Computed values

## MgZr3Pt2PdIn2 (Amm2), (010) surface, 6.5 Å film
DFT (r2SCAN) results
vacuum work function: 4.01 eV

## Ag5SF4 (I4/m)
DFT-PBEsol results
mean atomic volume: 14.8 Å^3/atom

## CsTiSeS2 (P-1), (100)-oriented surface, 10.8 Å thick
hybrid DFT (HSE06) results
average nearest-neighbor distance ⟨dNN⟩: 2.524 Å
film thickness (nucleus to nucleus): 9.032 Å
minimum nearest-neighbour distance: 2.145 Å

## Ba2CePtO6 (Fm-3m), K substituting for Ba, 1 in 6
hybrid DFT (HSE06) results
remark: doubtful: it includes the strain energy of another functional's geometry
ΔE_sub: 4.61 eV

## HfNb2WN2 (P4mm), C_N (next to 4 Hf, 1 Nb and 1 W), substituted fraction x = 1/8
PET-OMat-S (machine-learned potential) results
ΔE_sub: 1.38 eV

## ordered HgS0.5Te0.5 (I-42d), (110)-oriented surface, 4.4 Å thick
N12-SX results
ionization energy: 5.48 eV

## Zr3IrRh2Zn3 (P31m), N_i⁰, 27-atom supercell, elemental reference states
BLYP results
remark: doubtful: it includes the strain energy of another functional's geometry
formation enthalpy: -0.91 eV

## face-centered cubic Ni, (111)-oriented surface, 12.0 Å thick
DFT (LDA) results
remark: doubtful: it includes the strain energy of another functional's geometry
surface energy γ: 2.53 J/m²
experiment: Ni (Fm-3m): mean surface energy = 1.73 J/m²

## Ir3Co4 (P-1)
hybrid DFT (HSE06) results
DOS within ~0.4 eV of EF: 0.532 states/eV per atom

## RbZnI3 (C2/m)
EV93 results
average electron effective mass: 0.50 m0

## BaPdO3 (P63mc)
RS-DDH results
computed energy band gap: 3.44 eV

## Ti3Rh6Sn2Ge (Immm)
DFT (r2SCAN) results
formation energy: -0.80 eV atom⁻¹

## ordered Hf0.25Ti0.75Si (Pmc21), (110)-oriented surface, 8.3 Å thick
optB88-vdW results
vacuum work function: 3.66 eV

## HfZr4BN4 (Cm)
AM05 results
remark: doubtful: it includes the strain energy of another functional's geometry
energy of mixing ΔE_mix (reference states: Hf5BN4 and Zr5BN4, both in space group I4/m): 0.252 meV/atom

## LaY3Te4 (Cmmm), N_i⁰, 48-atom supercell
DFT-PBEsol results
DOS within ~0.4 eV of EF: 0.577 states/eV per atom

## Ir3Zn7 (C2/m), (100) surface, 6.7 Å film
DFT (LDA) results
remark: doubtful: it includes the strain energy of another functional's geometry
surface energy γ: 2.74 J/m²

## In3Al3As2Sb4 (Cm), V_Al⁰ (next to 1 As and 3 Sb), 36-atom supercell, elemental reference states
DFT (LDA) results
remark: doubtful
formation enthalpy: 1.58 eV

## Y3RhAlIn2Ge2 (Ama2)
hybrid DFT (HSE06) results
DOS within ~0.4 eV of EF: 0.249 states/eV per atom

## ScSeS (P-1), (100)-oriented surface, 11.2 Å thick
SevenNet-0 (machine-learned potential) results
surface energy γ: 0.58 J/m²

## CaZnO2 (Pnma)
rigid-ion Morse (force field) results
polycrystalline shear modulus in the Voigt-Reuss-Hill approximation: 65.42 GPa
VRH Young's modulus: 166.8 GPa
maximum zone-centre phonon frequency ω_max of the modelled cell: 724.0 cm^-1
Poisson's ratio (Hill): 0.275
longitudinal sound velocity vl (polycrystalline): 6.547 km s⁻¹
transverse wave speed cT in a polycrystalline solid: 3.647 km s⁻¹

## wolframite-type NiMoO4
DFT (LDA) results
remark: not the ground state
largest local spin magnetic moment μ_spin: 1.477 Bohr magnetons
experiment: NiMoO4 (C2/m): ordered moment = 1.62 μB (for Ni, 1.5 K, neutron powder diffraction)

## SrScAgTe3 (P21/m), Mg substituting for Ag, 1 in 4
DFT-PBEsol results
ΔE_sub: -0.43 eV

## TiNb3 (Fm-3m), V_Nb⁰ (next to 4 Nb and 4 Ti), 32-atom supercell
DFT-PBEsol results
DOS within ~0.4 eV of EF: 1.508 states/eV per atom

## YbPd3 (Pm-3m)
DFT (r2SCAN) results
ρ_calc: 12.06 g/cm³

## BeHg2Te3 (Cmc21), (100)-oriented surface, 13.1 Å thick
MACE-MPA-0 (machine-learned potential) results
surface energy γ: 0.08 J/m²

## ordered Sc4FeIn0.5Ga2.5 (I4/mmm)
DFT (r2SCAN) results
ρ_calc: 5.352 g/cm³
average nearest-neighbor distance ⟨dNN⟩: 2.836 Å
lattice parameter along the a axis: 4.593 Å
unit-cell parameter c: 27.50 Å
mean nearest-neighbour (NN) distance of gallium for a coordination number of 14: 3.087 Å
mean nearest-neighbour (NN) distance of indium for a coordination number of 14: 3.174 Å

## CaCuO2 (P4/mmm), Lu_Ca, substituted fraction x = 1/8
PBEsol+DMFT results
largest paramagnetic-state d-shell local moment at long times: 0.135 Bohr magnetons
instantaneous d-shell moment (maximum over sites): 0.723 Bohr magnetons

## ordered Hf0.5Zr1.5S3 (C2/m), Te_S (site 2 of 2), substituted fraction x = 1/18
r²SCAN+SOC results
remark: doubtful: it includes the strain energy of another functional's geometry
ΔE_sub: 1.77 eV

## SrTa4O11 (P6322), Mn_Ta (site 2 of 2), substituted fraction x = 1/8
r²SCAN0 results
computed largest gap near EF: 1.951 eV
computed electronic gap between occupied and empty levels: 1.754 eV
net spin magnetic moment per cell: 2 Bohr magnetons
largest local spin magnetic moment μ_spin: 2.432 Bohr magnetons

## Sn2Si3GeSe12 (P1)
PET-MAD-S 1.6+D3(BJ) (machine-learned potential) results
bulk modulus: 25 GPa

## Cd2TaNbO7 (Cm)
DFT-PBEsol results
formation energy: -2.20 eV atom⁻¹

## BaScAuS3 (P21/m), (010)-oriented surface, 9.8 Å thick
N12 results
remark: doubtful: it includes the strain energy of another functional's geometry
surface energy γ: 0.34 J/m²